Simulation summary

[r²SCAN] Ni2Cu3Al3 in C2/m (remark: doubtful): lattice constant c = 6.210 Å, longest distance from Ni to its first shell of neighbours = 2.849 Å
[GGA-PBEsol] AlGa2N3 in P6_3mc, #186, ε_biax = -1% in the (10-10) plane: lattice constant c = 15.22 Å, density = 5.285 g/cm³, mean distance to the nearest neighbour = 1.909 Å, shortest distance from Al to its first shell of neighbours = 1.886 Å, longest distance from Al to its first shell of neighbours = 1.908 Å, strain normal to the (10-10) plane = 0.646 %
[GGA-PBE] NaNbS2 in P63/mmc, -3.6% biaxial strain in the (10-10) plane: lattice constant c = 13.75 Å, density = 4.361 g/cm³, mean distance to the nearest neighbour = 2.541 Å, shortest distance from Nb to its first shell of neighbours = 2.479 Å, longest distance from Nb to its first shell of neighbours = 2.520 Å, strain normal to the (10-10) plane = 2.163 %; vs measured: unstrained NaNbS2 (P63/mmc): a = 3.336, c = 14.52 Å
[GGA-PBEsol] barium tritelluride in P-42_1m, #113, -1.2% uniaxial deformation along [100]: lattice constant c = 4.261 Å, density = 6.500 g/cm³, longest distance from Te to its first shell of neighbours = 3.072 Å, mean transverse strain = 0.419 %; vs measured: unstrained BaTe3 (P-421m): a = 7.915, c = 4.43 Å
[GGA-PBE] zinc chloride in I-42d, #122: lattice constant c = 10.07 Å, density = 2.633 g/cm³, mean distance to the nearest neighbour = 2.301 Å; vs measured: a = 5.398, c = 10.33 Å (powder, X-ray diffraction), density = 2.91 g/cm³ (α)
[GGA-PBEsol] IrPd2NiGe2 in P-4m2, -1.2% uniaxial strain along [100]: lattice constant c = 6.372 Å, density = 11.82 g/cm³, mean distance to the nearest neighbour = 2.422 Å, shortest distance from Ge to its first shell of neighbours = 2.417 Å, longest distance from Ge to its first shell of neighbours = 2.703 Å, mean transverse strain = 0.494 %
[GGA-PBEsol] 14H-silicon carbide, ε_biax = -3% in the (10-10) plane: lattice constant c = 34.25 Å, density = 3.365 g/cm³, mean distance to the nearest neighbour = 1.850 Å, shortest distance from Si to its first shell of neighbours = 1.848 Å, longest distance from Si to its first shell of neighbours = 1.879 Å, strain normal to the (10-10) plane = 1.195 %; vs measured: unstrained SiC (4-layer polytype, P63mc): density = 3.21 g/cm³ (ceramic, sintered, mixed 4H/6H, powder with 0.6 wt% O); unstrained SiC (P3m1): a = 3.08, c = 35.277 Å (diffraction)
[GGA-PBEsol] lithium zinc niobate in P4_122, #91, ε_biax = +0.5% in the (100) plane: lattice constant c = 8.389 Å, density = 4.931 g/cm³, mean distance to the nearest neighbour = 1.933 Å, shortest distance from Zn to its first shell of neighbours = 1.957 Å, longest distance from Zn to its first shell of neighbours = 1.975 Å, strain normal to the (100) plane = -0.401 %; vs measured: unstrained LiZnNbO4 (P4322): a = 6.08, c = 8.399 Å (diffraction)
[GGA-PBEsol] lithium hexafluoroaurate in R-3, #148: lattice constant c = 13.65 Å, density = 5.211 g/cm³, mean distance to the nearest neighbour = 1.928 Å, shortest distance from F to its first shell of neighbours = 1.911 Å, longest distance from F to its first shell of neighbours = 2.044 Å; vs measured: a = 4.995, c = 13.704 Å
[GGA-PBEsol] Al2FeMn in P4/mmm, #123, -1.5% uniaxial deformation along [100]: lattice constant c = 5.979 Å, density = 5.670 g/cm³, mean distance to the nearest neighbour = 2.474 Å, shortest distance from Mn to its first shell of neighbours = 2.568 Å, longest distance from Mn to its first shell of neighbours = 2.989 Å, mean transverse strain = 0.485 %
[GGA-PBE] Mg5LaY4 in P4/mmm, -1.5% uniaxial strain along [100]: lattice constant c = 19.42 Å, density = 3.643 g/cm³, mean distance to the nearest neighbour = 3.301 Å, shortest distance from La to its first shell of neighbours = 3.435 Å, longest distance from La to its first shell of neighbours = 4.018 Å, mean transverse strain = 0.625 %
[GGA-PBEsol] Co6WTa in P-6m2, #187, +2.4% uniaxial deformation along [11-20]: lattice constant c = 4.057 Å, density = 12.95 g/cm³, mean distance to the nearest neighbour = 2.463 Å, shortest distance from Co to its first shell of neighbours = 2.413 Å, longest distance from Co to its first shell of neighbours = 2.761 Å, mean transverse strain = -0.653 %
[GGA-PBE] Mo2ZrN3 in P-3m1 (remark: doubtful): lattice constant c = 16.50 Å
[GGA-PBE] NiCo2Fe3 in P4/mmm, #123, ε_biax = -0.5% in the (100) plane: lattice constant c = 8.320 Å, density = 8.230 g/cm³, mean distance to the nearest neighbour = 2.464 Å, shortest distance from Ni to its first shell of neighbours = 2.468 Å, longest distance from Ni to its first shell of neighbours = 2.909 Å, strain normal to the (100) plane = 0.878 %
[PBE+D3(BJ)] PtMoS4 in P-6m2, #187, -1.6% uniaxial deformation along [11-20]: lattice constant c = 11.80 Å, density = 6.525 g/cm³, mean distance to the nearest neighbour = 2.406 Å, shortest distance from S to its first shell of neighbours = 2.398 Å, longest distance from S to its first shell of neighbours = 2.431 Å, mean transverse strain = 0.545 %
[GGA-PBEsol] NiCoSi4 in R-3m, #166, +2% uniaxial deformation along [11-20]: lattice constant c = 36.95 Å, density = 4.982 g/cm³, mean distance to the nearest neighbour = 2.280 Å, shortest distance from Si to its first shell of neighbours = 2.245 Å, longest distance from Si to its first shell of neighbours = 2.695 Å, mean transverse strain = -0.540 %
[GGA-PBEsol] MnNaP in P4/nmm, #129, ε_biax = -0.5% in the (100) plane: lattice constant c = 6.990 Å, density = 3.765 g/cm³, mean distance to the nearest neighbour = 2.468 Å, shortest distance from Na to its first shell of neighbours = 2.875 Å, longest distance from Na to its first shell of neighbours = 3.308 Å, strain normal to the (100) plane = 0.492 %; vs measured: unstrained MnNaP (Cu2Sb type, P4/nmm): density = 3.13 g/cm³ (measured density)
[GGA-PBE] Ba2ZrNbO6 in P4/mmm, -2% uniaxial strain along [100]: lattice constant c = 8.401 Å, density = 6.397 g/cm³, mean distance to the nearest neighbour = 2.231 Å, shortest distance from O to its first shell of neighbours = 2.045 Å, longest distance from O to its first shell of neighbours = 2.149 Å, mean transverse strain = 0.470 %
[GGA-PBEsol] CuBa2TeO6 in I4/mmm, #139 (remark: doubtful): lattice constant c = 8.320 Å
[GGA-PBE] GaInNSb in R3m, #160, ε_biax = +0.8% in the (10-10) plane: lattice constant c = 20.20 Å, density = 5.870 g/cm³, mean distance to the nearest neighbour = 2.212 Å, shortest distance from N to its first shell of neighbours = 1.952 Å, longest distance from N to its first shell of neighbours = 1.952 Å, strain normal to the (10-10) plane = -0.907 %
[GGA-PBE] Ga2BAs3 in P3m1, #156, ε_biax = +3.6% in the (10-10) plane: lattice constant c = 9.907 Å, density = 4.788 g/cm³, mean distance to the nearest neighbour = 2.307 Å, shortest distance from As to its first shell of neighbours = 2.121 Å, longest distance from As to its first shell of neighbours = 2.574 Å, strain normal to the (10-10) plane = -1.921 %
[r²SCAN] benitoite (TiBaSi3O9), ε_biax = -0.5% in the (10-10) plane: lattice constant c = 9.759 Å, density = 3.672 g/cm³, mean distance to the nearest neighbour = 1.720 Å, shortest distance from Ba to its first shell of neighbours = 2.755 Å, longest distance from Ba to its first shell of neighbours = 2.768 Å, strain normal to the (10-10) plane = 0.384 %; vs measured: unstrained TiBaSi3O9 (benitoite, P-6c2): a = 6.643, c = 9.757 Å, density = 3.64 g/cm³ (measured specific gravity)
[GGA-PBEsol] Ga3AlP3Sb in P3m1, -3% biaxial strain in the (10-10) plane: lattice constant c = 12.71 Å, density = 4.388 g/cm³, mean distance to the nearest neighbour = 2.355 Å, shortest distance from Sb to its first shell of neighbours = 2.529 Å, longest distance from Sb to its first shell of neighbours = 2.577 Å, strain normal to the (10-10) plane = 2.159 %
[GGA-PBEsol] Al4SbAs3 in P3m1 (remark: doubtful): lattice constant c = 13.48 Å
[GGA-PBEsol] Ga2PAs in P3m1, -2% biaxial strain in the (10-10) plane: lattice constant c = 6.317 Å, density = 4.915 g/cm³, mean distance to the nearest neighbour = 2.354 Å, shortest distance from Ga to its first shell of neighbours = 2.332 Å, longest distance from Ga to its first shell of neighbours = 2.419 Å, strain normal to the (10-10) plane = 1.185 %
[GGA-PBE] aluminum hydride in R-3c, #167: lattice constant c = 11.85 Å, density = 1.445 g/cm³, mean distance to the nearest neighbour = 1.725 Å, shortest distance from Al to its first shell of neighbours = 1.725 Å, longest distance from Al to its first shell of neighbours = 1.725 Å; vs measured: a = 4.449, c = 11.804 Å (powder), density = 1.48 g/cm³
[GGA-PBE] scheelite-type hafnium germanate, +2.25% uniaxial deformation along [110]: lattice constant c = 10.58 Å, density = 8.136 g/cm³, mean distance to the nearest neighbour = 1.856 Å, shortest distance from Hf to its first shell of neighbours = 2.134 Å, longest distance from Hf to its first shell of neighbours = 2.278 Å, mean transverse strain = -0.753 %; vs measured: unstrained HfGeO4 (scheelite, I41/a): c = 10.5 Å (X-ray diffraction)
[GGA-PBEsol] beryllium sulfate in I-4, #82, -3% uniaxial deformation along [110]: lattice constant c = 6.992 Å, density = 2.515 g/cm³, mean distance to the nearest neighbour = 1.500 Å, shortest distance from O to its first shell of neighbours = 1.476 Å, longest distance from O to its first shell of neighbours = 1.621 Å, mean transverse strain = 0.257 %; vs measured: unstrained BeSO4 (I-4): a = 4.49, c = 6.9 Å (diffraction); unstrained BeSO4 (tetragonal, I-4): density = 2.5 g/cm³ (298 K)
[GGA-PBE] Ni5Sc in P6/mmm, #191, ε_biax = +1.2% in the (10-10) plane: lattice constant c = 4.011 Å, density = 7.157 g/cm³, mean distance to the nearest neighbour = 2.442 Å, shortest distance from Ni to its first shell of neighbours = 2.365 Å, longest distance from Ni to its first shell of neighbours = 2.434 Å, strain normal to the (10-10) plane = -0.924 %; vs measured: unstrained Ni5Sc (P6/mmm): a = 4.69, c = 3.887 Å (diffraction)
[GGA-PBE] Tl6Sb5Bi in P-4m2, #115, -1% uniaxial deformation along [100]: lattice constant c = 20.59 Å, density = 7.120 g/cm³, mean distance to the nearest neighbour = 2.948 Å, shortest distance from Tl to its first shell of neighbours = 2.939 Å, longest distance from Tl to its first shell of neighbours = 3.010 Å, mean transverse strain = 0.337 %
[rev-vdW-DF2] GeZnO2 in P4mm, #99 (remark: doubtful): lattice constant c = 4.195 Å
[GGA-PBEsol] NbVCP in P-6m2, #187, ε_biax = -2.4% in the (10-10) plane: lattice constant c = 10.88 Å, density = 6.613 g/cm³, mean distance to the nearest neighbour = 2.176 Å, shortest distance from C to its first shell of neighbours = 2.045 Å, longest distance from C to its first shell of neighbours = 2.208 Å, strain normal to the (10-10) plane = 2.023 %